* O3RuTl [R-3]: DFT (r2SCAN) formation energy -1.05 eV per atom
* ScZn2Ge3 [P6/mmm]: DFT (r2SCAN) volume 17.4 Å³ per atom
* BCuO3 [Pmma]: r2SCAN+U+rVV10 magnetic moment 0.00 μB per atom
* Mg2N6Ti3V [P2/c]: DFT (r2SCAN) volume 9.6 Å³ per atom
* Al2CoFe [P4/mmm]: DFT (r2SCAN) largest atomic moment 2.10 μB, magnetisation 0.00 T, size of the spin polarisation at Fermi level 0.00 %, lead of parallel spins over the best other order -15 meV per magnetic atom
* Mn2Ni3Si3 [Pbam]: DFT (r2SCAN) largest atomic moment 2.93 μB, magnetisation 0.00 T, size of the spin polarisation at Fermi level 0.00 %, lead of parallel spins over the best other order -8 meV per magnetic atom
* BMn3 [Pnma]: DFT (r2SCAN) formation energy -0.22 eV per atom
* MoRh2Cu [P21/m]: DFT (r2SCAN) magnetic moment 0.00 μB per atom
* BaNiS2 [Cmcm]: r2SCAN+rVV10 volume 23.5 Å³ per atom; vs lab value: BaNiS2 (P4/nmm): volume = 21.82 Å³/atom (diffraction)
* SmCrCoSi2 [P4/nmm]: DFT (r2SCAN) formation energy -0.64 eV per atom
* Ba2CuO8PtY2 [Pnma]: r2SCAN+U bulk modulus 132 GPa
* GaV2O4 [Cm]: r2SCAN+U (remark: not an altermagnet) spin polarisation of a current along its best direction 0.00 %, largest altermagnetic splitting 0.00 eV, mean altermagnetic splitting 0.000 eV
* NiO4Sr3 [R-3c]: r2SCAN+U formation energy -2.48 eV per atom
* Fe2MnV3 [P4/mmm]: DFT (r2SCAN) density 6.73 g/cm³, energy above competing phases 29 meV/atom, cohesive energy 4.55 eV/atom, states at Fermi level 0.46 per eV per atom
* Fe2W3O12 [Pc]: r2SCAN+U shear modulus 37 GPa, Young's modulus 76 GPa
* SrPt3Se4 [Pm-3n]: r2SCAN+rVV10 density 9.57 g/cm³, energy above competing phases 124 meV/atom, cohesive energy 4.65 eV/atom, states at Fermi level 0.04 per eV per atom
* Cs2H8Mg3 [C2/m]: hybrid DFT (HSE06) calculated least direct gap 4.08 eV
* FeSi [P2_1/c]: DFT (r2SCAN) bulk modulus 198 GPa; vs lab value: FeSi (B20, P213): bulk modulus = 173 GPa (ultrasonic spectroscopy)
* Ba3FeWN5 [Cmc21]: DFT (r2SCAN) density 6.38 g/cm³, energy above competing phases -15 meV/atom, cohesive energy 5.23 eV/atom
* AgTiVO5 [Pna21]: DFT (r2SCAN) calculated least direct gap 2.25 eV
* Hf2NPS [P2_1/m]: r2SCAN+rVV10 density 8.18 g/cm³, energy above competing phases 136 meV/atom, cohesive energy 6.58 eV/atom, states at Fermi level 0.12 per eV per atom
* As4SiV4 [Pmmn]: r2SCAN+rVV10 formation energy -0.53 eV per atom
* S3Ti2 [Cmc2_1]: r2SCAN+rVV10 magnetic moment 0.00 μB per atom
* AlSe6Zr2 [R-3m]: r2SCAN+rVV10 density 5.14 g/cm³, energy above competing phases 44 meV/atom, cohesive energy 4.84 eV/atom